With LAK, we obtain for monoclinic W2SiGe in C2/m a density of states within about 0.2 eV of the Fermi level of 0.594 states/eV per atom and a mean Fermi velocity of 6.988 10⁵ m/s.
Calculations on monoclinic Zn2Be3Mg3S8 in C2/m (8 GPa) with PBE yield a theoretical smallest direct gap of 1.444 eV.
Calculations on Hf3Pt in P63/mmc with PBEsol yield a formation energy of -0.38 eV/atom.
With PBEsol, we obtain for orthorhombic Sn3Ba2 in Immm ((010) plane strained biaxially by +1.6%) a density of states within about 0.2 eV of the Fermi level of 0.567 states/eV per atom, an energy relative to the unstrained cell of 3.310 meV/atom and a mean in-plane stress, positive in tension of 0.999 GPa.
Calculations on tetragonal Sn2Co in I4/mcm ((001) plane strained biaxially by -1.5%) with PET-OMat-S (machine-learned potential) yield a volume of 18.2 Å³/atom. Measurements on unstrained Sn2Co (I4/mcm) find a volume of 18.42 Å³/atom (diffraction).
With PBE, we obtain for monoclinic AlGa2ScO6 in Cm (3 GPa) a volume of 10.4 Å³/atom.
With PBE0@PBE, we obtain for 3R-MoS2 ((0001) plane strained biaxially by -1.5%) a theoretical smallest direct gap of 3.168 eV.
Calculations on wurtzite BeTe ((0001) plane strained biaxially by -2.4%) with HSE06@PBE yield a theoretical band gap of 2.66 eV. When unstrained BeTe (F-43m) is measured, the band gap is 2.8 eV (indirect).
With PBE, we obtain for cubic SiSn in Pm-3m a density of states within about 0.2 eV of the Fermi level of 0.560 states/eV per atom, a mean Fermi velocity of 13.52 10⁵ m/s and an energy relative to the Amm2 structure of 125.3 meV/atom.
Calculations on beta-Si3N4 in P63/m (ε_[0001] = -1.5%, uniaxial) with PBEsol (remark: doubtful) yield a mean electron effective mass of 0.69 m_e. When Si3N4 (amorphous) is measured, the electron mass is 0.5 m_e (film, approximate value).
Calculations on rhombohedral SnAs2P2I2 in R3m with PBE+D3(BJ) yield a volume of 24.6 Å³/atom.
With SevenNet-l3i5 (machine-learned potential), we obtain for cubic SrTiO3 in Pm-3m (+2.4% biaxial strain in the (001) plane, other dimensions held) an energy relative to the unstrained cell of 16.45 meV/atom and a mean in-plane stress, positive in tension of 8.477 GPa.
Calculations on Ta5Fe4Sn4 in I4/m with PBE yield a largest spin moment on one atom of 2.310 μB.
Calculations on orthorhombic GeSi2N4 in Imma with LDA (remark: doubtful: it includes the strain energy of another functional's geometry) yield a formation energy of -0.99 eV/atom.
With LDA, we obtain for orthorhombic SnSi3O8 in Fmm2 (4 GPa) a theoretical band gap of 3.32 eV.
With rev-vdW-DF2, we obtain for hexagonal WPBr in P-6m2 (constrained to the WAsBr lattice) a density of states within about 0.2 eV of the Fermi level of 0.875 states/eV per atom.